Formula & Space group & System & measured & Functional & Remark & Result \\
\hline
trigonal ordered Na0.5Li0.5O & P3m1, No. 156 & - & - & PBE+D3(BJ)-ATM & - & conduction-band effective mass 0.77 mₑ \\
scheelite O4SrW & - & at a pressure of 8 GPa & - & PET-OMAD-S (machine-learned potential) & - & cell volume per atom 13.1 A^3/atom \\
monoclinic Ge2Ni7PtSi6 & Pm, No. 6 & (010) plane strained biaxially by +1.2% & - & GGA-PBEsol & - & maximum distance from Si to its first-shell neighbors 2.756 Å; perpendicular strain ε⊥ along the (010) normal -1.452 % \\
cubic Br3CsSn & - & (110) plane strained biaxially by +0.5% & - & GGA-PBEsol & doubtful: the gap is so narrow that the bands may be inverted & conduction-band effective mass 0.07 mₑ \\
Ni4B3 & C2/c & +1% biaxial strain in the (001) plane & unstrained Ni4B3 (C2/c): volume 8.52 Å³/atom (diffraction) & LDA & - & cell volume per atom 8.2 A^3/atom \\
hexagonal Sb2Se3V3 & P-62m, No. 189 & - & - & LDA & doubtful: it includes the strain energy of another functional's geometry & formation energy -0.16 eV atom⁻¹ \\
rhombohedral AuMn2NiSb2 & R3m, No. 160 & (0001) plane strained biaxially by +0.5% & - & GGA-PBE & - & electronic DOS in a window of about ±0.2 eV centered on the Fermi energy 0.238 states/eV per atom; spin polarisation near the Fermi level 50.87 %; largest atomic spin magnetic moment 4.052 Bohr magnetons; strain energy Es 0.370 meV/atom; mean in-plane stress σ∥ (positive = tensile) 0.717 GPa \\
rhombohedral NNbSiV & R3m, No. 160 & at a pressure of 1.5 GPa & - & WC & - & electronic DOS in a window of about ±0.2 eV centered on the Fermi energy 0.947 states/eV per atom; mean carrier speed at the Fermi energy 2.981 10⁵ m/s \\
trigonal Ga2GeSb2Te7 & P3m1, No. 156 & - & - & LDA & - & formation energy -0.13 eV atom⁻¹ \\
trigonal Cl3Hf & P-31m, No. 162 & - & - & rev-vdW-DF2 & - & calculated bandgap 0.00 eV \\
monoclinic CoNi4Si10 & C2/m, No. 12 & [010] axis strained uniaxially by +1.5% & - & LDA & - & calculated bandgap 0.00 eV \\
tetragonal O6SbScSr2 & I4/m, No. 87 & fixed Sr2GaSbO6 cell & - & GGA-PBE & doubtful & harmonic average of the effective mass of holes over crystal directions 2.041 mₑ \\
cubic CoNiSiZn & F-43m, No. 216 & at a pressure of 6 GPa & - & GGA-PBE & - & N(EF) 0.694 states/eV per atom; mean carrier speed at the Fermi energy 4.566 10⁵ m/s \\
orthorhombic CuO & Cmce, No. 64 & (001) plane strained biaxially by +2.4% & - & rev-vdW-DF2 & - & electronic DOS in a window of about ±0.2 eV centered on the Fermi energy 0.757 states/eV per atom; strain energy Es 6.236 meV/atom; mean in-plane stress σ∥ (positive = tensile) 3.887 GPa \\
rhombohedral ordered Mg0.5Cd0.5S & R-3m, No. 166 & (0001) plane strained biaxially by -0.75% & - & LDA & - & conduction-band effective mass 0.27 mₑ \\
trigonal Al2As3Ga & P3m1, No. 156 & - & - & GGA-PBEsol & without LO-TO splitting & top zone-centre optical mode 369 cm-1 \\